Calculated properties

Compound & Symmetry & Case & experimental value & Theory & Remark & Net magnetic moment [μB per atom] \\
\hline
RbPrSe₂ & R3̄m & at 0.5 gigapascals & - & r²SCAN & - & 0.50 \\
L10-ordered FeAu & - & - & - & r2SCAN+SOC & - & 1.55 \\
MgCrF₅ & C2/c & ↑↑ spin arrangement & - & MGGAC & - & 0.43 \\
MnAl & P4/mmm & -1.5% strain applied along the [110] axis & - & r²SCAN & - & 1.32 \\
FeNbF₆ & Fm3̄m & at 3 gigapascals & - & rVV10 & - & 0.38 \\
Sr₂FeO₃H & Immm & - & - & rVV10+U & - & 0.71 \\
UAsSe & I4/mmm & - & UAsSe (P4/nmm): saturation moment per atom 0.43 μB (4.2 K, spontaneous moment from easy-axis magnetisation) & LDA (VWN) & - & 0.68 \\
ZrVCu₂Pb₄ & P4mm & - & - & BLYP & - & 0.35 \\
ScCoC & P4₂/mmc & alternating spin-up and spin-down (110) planes & - & r2SCAN-L & doubtful & 0.00 \\
B2 MnPd & Pm3̄m & under biaxial strain of -3% in the (111) plane, other dimensions fixed & - & r²SCAN & not the ground state & 2.26 \\
MnCo₃Al₂ & P4/mmm & - & - & OFR2 & - & 0.71 \\
NdCu₂BiO₂Se₂ & P4mm & - & - & PBEsol+U & - & 0.38 \\
TiReCo₄ & F4̄3m & at the lattice parameters of TiMnCo₄ & - & r²SCAN & - & 1.20 \\
CuNiO₂ & R3̄m & at the lattice parameters of CuFeO₂ & - & PBEsol & - & 0.23 \\
CaLaGdCu₆ & P6₃/mmc & - & - & PBEsol & - & 0.81 \\
MnCo₂Al₄ & R3̄m & - & - & mBEEF & - & 0.47 \\
Cd₃MnTe₄ & R3m & FM & - & HSE06 & - & 0.62 \\
MnFeZn₄ & Immm & - & - & vdW-DF-cx & - & 0.86 \\
Pd4Co4Si3Ge & Pm & - & - & PBEsol & - & 0.14 \\
Co₂PtNiN & P4/mmm & at 10 gigapascals & - & HSE06 & - & 0.97 \\
NpSbTe & P4/nmm & - & - & PBEsol+SOC & - & 1.11 \\
RuTi₂O₆ & P312 & biaxial ε_∥ = +1.5%, (0001) plane & - & r²SCAN & - & 0.22 \\
FeCoAl & P3m1 & - & - & r²SCAN & - & 1.01 \\
Sn2CrTe2F2 & P-4m2 & +1.5% biaxial strain in the (001) plane & - & HSE06 & not the ground state & 0.00 \\
fcc Fe & Fm3̄m & - & Fe (fcc, Fm-3m): saturation moment per atom 2.5 μB (film, metastable fcc, epitaxial, high-spin, lattice constant 3.65 A) & r²SCAN & - & 2.82 \\
Cr2AgN & Pmmn & - & - & r²SCAN & not the ground state & 0.70 \\
U2Mn & P6/mmm & - & - & PBEsol+SOC & - & 0.40 \\
Zr2VAl3 & R-3m & spins ferromagnetic & - & WC & - & 0.03 \\
CrB-type MnB & - & biaxial ε_∥ = +2%, (001) plane & unstrained MnB (Cmcm): saturation moment per atom 0.77 μB (10 K, vibrating-sample magnetometry) & PBEsol & - & 0.85 \\
Ti₈CoPd₃ & P4/mmm & - & - & r²SCAN & - & 0.06 \\
ilmenite-type MnGeO₃ & - & biaxial ε_∥ = -0.5%, (0001) plane & - & r²SCAN & - & 0.00 \\
EuCuSCl & P4/nmm & - & - & HSE06 & - & 1.75 \\